DFT results

tetragonal Ga2 N1 P1 (P-4m2, #115) by PET-OMAD-S (machine-learned potential) => volume 15.4 Å3/atom
cubic BaZrO3 by DFT-PBE => volume 15.1 Å3/atom [experiment: volume = 14.73 Å³/atom (diffraction)]
cubic Cu3 Hf1 Na1 Se4 (P-43m, #215) by MACE-MPA-0 (machine-learned potential) => compression modulus 42 GPa
orthorhombic As2 Cl2 Cr1 Zn3 (Cmm2, #35), [010]–[001] shear strain: +6.75% by r2SCAN+rVV10 => calculated band gap E_g 0.00 eV